First-principles data

tetragonal Pb5SSeTe3 (No. 107), -1.6% strain applied along the [001] axis
functional: HSE06
theoretical smallest direct gap: 0.861 eV

cesium hexachlorostannate (Fm-3m, cubic)
functional: GW (G0W0@PBE)
theoretical smallest direct gap: 4.909 eV
experiment: band gap = 3.9 eV (vacancy-ordered double perovskite)

SiO2 (P3221), at 9 GPa
functional: HSE03
theoretical smallest direct gap: 7.983 eV
experiment: SiO2 (P42/mnm) at ambient pressure: optical gap = 8.75 eV (single crystal, 290 K, optical absorption threshold)

zincblende gallium nitride (F-43m, cubic)
functional: GW (G0W0@LDA)
theoretical smallest direct gap: 2.767 eV
experiment: band gap = 3.3 eV (zincblende, direct)

orthorhombic perovskite barium zirconium sulfide, (100) in-plane biaxial strain of +3%
functional: HSE06@PBE
theoretical smallest direct gap: 1.714 eV
experiment: unstrained BaZrS3 (distorted perovskite, Pnma): band gap = 1.81 eV (ceramic, 300 K, photoluminescence)

Al<sub>8</sub>AsP<sub>3</sub>Sb<sub>4</sub> (R3m, rhombohedral)
functional: PBEsol
theoretical smallest direct gap: 0.336 eV

B<sub>3</sub>Ga<sub>3</sub>In<sub>2</sub>N<sub>8</sub> (Pm, monoclinic)
functional: r2SCAN
theoretical smallest direct gap: 0.739 eV

O<sub>9</sub>Sr<sub>3</sub>Ti<sub>2</sub>Zr (P4/mmm, tetragonal)
functional: r2SCAN
theoretical smallest direct gap: 2.462 eV

HfO<sub>4</sub>Sn (Pmma, orthorhombic)
functional: r2SCAN
theoretical smallest direct gap: 3.685 eV

ordered CdS<sub>0.75</sub>Se<sub>0.25</sub> (P3m1, trigonal)
functional: r2SCANh
theoretical smallest direct gap: 1.701 eV

Sc2Se3 (Pnma), +2% biaxial strain in the (100) plane
functional: r2SCAN
theoretical smallest direct gap: 0.551 eV
experiment: unstrained Sc2Se3 (Fddd): band gap = 2.13 eV

ideal β-cristobalite germanium dioxide (Fd-3m, cubic)
functional: HSE06@PBE
theoretical smallest direct gap: 4.758 eV
experiment: GeO2 (rutile, P42/mnm): optical gap = 5.35 eV (direct-allowed transition)

r-boron nitride
functional: rev-vdW-DF2
theoretical smallest direct gap: 4.712 eV
experiment: BN (hexagonal (h-BN), P63/mmc): smallest direct gap = 6.45 eV (film, doped, 300 K, photocurrent excitation spectroscopy)

sodium oxide (Pn-3m, cubic), in the unit cell of Ag<sub>2</sub>O
functional: HSE06
theoretical smallest direct gap: 1.959 eV

Cd<sub>4</sub>HgMg<sub>3</sub>Se<sub>8</sub> (Pm, monoclinic)
functional: B3LYP
theoretical smallest direct gap: 2.252 eV

beta-tin nitride (P6<sub>3</sub>/m, hexagonal), -1.5% strain applied along the [0001] axis
functional: r2SCAN
theoretical smallest direct gap: 0.565 eV
experiment: unstrained Sn3N4 (Fd-3m): band gap = 1.6 eV (powder, soft X-ray absorption and emission spectroscopy)

LaNa<sub>2</sub>O<sub>4</sub>Y (C2/m, monoclinic), -3% strain applied along the [100] axis
functional: GW (G0W0@PBE)
theoretical smallest direct gap: 5.845 eV

BaAl2HfO6 (R32)
functional: PBE0
theoretical smallest direct gap: 5.579 eV

ordered LiCl<sub>0.5</sub>Br<sub>0.5</sub> (P3m1, trigonal), (0001) in-plane biaxial strain of +1%
functional: GW (G0W0@PBEsol)
theoretical smallest direct gap: 7.758 eV

ordered Li<sub>0.5</sub>K<sub>0.5</sub>Br (P4/mmm, tetragonal)
functional: HSE06@PBE
theoretical smallest direct gap: 4.352 eV

bismuth pentafluoride (I4/m, tetragonal)
functional: GW (G0W0@PBEsol)
theoretical smallest direct gap: 4.919 eV

Ge<sub>2</sub>HfMgO<sub>5</sub> (P3m1, trigonal)
functional: r2SCAN+rVV10
theoretical smallest direct gap: 1.477 eV

In2Al3BN6 (P3m1)
functional: r2SCAN
theoretical smallest direct gap: 0.585 eV

Li<sub>2</sub>MgO<sub>4</sub>Zr (I-4m2, tetragonal), +0.8% strain applied along the [001] axis
functional: PBE0
theoretical smallest direct gap: 5.700 eV

Ge2Bi2Te5 (Cm)
functional: PBE
theoretical smallest direct gap: 0.366 eV

hexagonal lanthanum oxide (P-3m1, trigonal), +1% strain applied along the [11-20] axis
functional: r2SCAN
theoretical smallest direct gap: 4.394 eV
experiment: La2O3 (C-form, Ia-3): optical gap = 5.6 eV (film, onset of strong absorption, UV absorption edge)

HfZrO4 (P-4m2), +3% uniaxial strain along [001], other dimensions held
functional: HSE06@PBE
theoretical smallest direct gap: 6.394 eV

CdHg<sub>2</sub>MgS<sub>4</sub> (Pmm2, orthorhombic)
functional: r2SCAN
theoretical smallest direct gap: 1.048 eV

ordered InSe<sub>0.5</sub>S<sub>0.5</sub> (Pmn2<sub>1</sub>, orthorhombic), (001) in-plane biaxial strain of +1.6%
functional: PBE
theoretical smallest direct gap: 1.404 eV

rocksalt magnesium oxide
functional: GW (G0W0@PBE)
theoretical smallest direct gap: 7.223 eV
experiment: band gap = 7.77 eV

Zn4STe2Se (Pmm2)
functional: mBJ
theoretical smallest direct gap: 2.175 eV

wolframite-type scandium tantalate
functional: r2SCAN+D3(BJ)-ATM
theoretical smallest direct gap: 4.696 eV